{"compound": "Ni2In3", "space_group": "P-3m1, No. 164", "method": "DFT-PBEsol", "cell parameter a [angstrom]": 4.349, "lattice parameter c [angstrom]": 5.264, "density [g/cm3]": 8.896, "average nearest-neighbor distance [angstrom]": 2.609, "minimum nearest-neighbour distance [angstrom]": 2.607, "experimental value": "a = 4.39, c = 5.3 Å (δ', D5_13)"}
{"compound": "WGeSi", "space_group": "I4mm, No. 107", "system": "(1 0 0) facet, 9.9 Å film", "method": "DFT-PBE", "surface formation energy [J/m2]": 2.24}
{"compound": "vacancy-ordered double perovskite rubidium hexachloroplatinate", "method": "DFT-PBEsol", "direction-averaged optical dielectric constant": 3.091, "directionally averaged long-wavelength refractive index": 1.758, "signed birefringence (nε − nω)": 0.000, "experimental value": "refractive index = 1.817 (powder, at 589 nm, grain immersion in white light)"}
{"compound": "NbCoPb", "space_group": "F-43m", "system": "Zr substituting for Nb, 1 in 8", "method": "DFT-PBEsol", "cell parameter a [angstrom]": 5.999, "doped-site bond distance d_avg, averaged over the 4 nearest neighbours [angstrom]": 2.650, "volume change per atom [%]": 1.107}